crystal  symmetry  method  remark  result  measured
Zr2SSe3  Pmm2  GFN1-xTB (tight binding)  doubtful: it relaxed to a cell whose proportions differ from the given one's by over 8%  atomic volume 23.1 Å³/atom  -
EuRhGe3  I4mm  rSCAN  doubtful: the average over energy may be far from the value at the Fermi level itself, and can even change the other way  D(E) averaged from about 0.2 eV below to about 0.2 eV above EF 0.878 states/eV per atom; spin polarization near the Fermi level 65.09 %  -
As1 Ga2 In2 N3  No. 6  PET-MAD-S 1.6 (machine-learned potential)  without LO-TO splitting  maximum zone-center phonon frequency (no LO-TO splitting) 713 cm^-1  -
3R-AgScO₂  -  SevenNet-l3i5 (machine-learned potential)  -  single-crystal elastic constant C44 9.92 GPa; VRH Poisson's ratio 0.379  -
Ga2GeTe4  I-4m2  r²SCAN  -  calculated density 6.245 g/cm^3; mean NN distance 2.789 Å; lattice constant a 5.821 Å; c-axis lattice parameter 11.34 Å; mean Ga-site bond distance (CN = 6) 2.866 Å  -
Cs2 Hg1 Se2  No. 12  optPBE-vdW  -  atomic volume 44.5 Å³/atom  Cs2 Hg1 Se2 (Pbam): volume = 39.83 Å³/atom (100 K, diffraction)
Rb6GaBAs4  C2  HSE  -  conduction-band effective mass 0.34 m0  -
Cr1 Ir4 V3 Zr8  No. 221  PET-OMat-S (machine-learned potential)  -  polycrystalline P-wave velocity 4.957 km s⁻¹; isotropic aggregate VS 2.360 km s⁻¹; θD from the mean sound velocity 303.3 K  -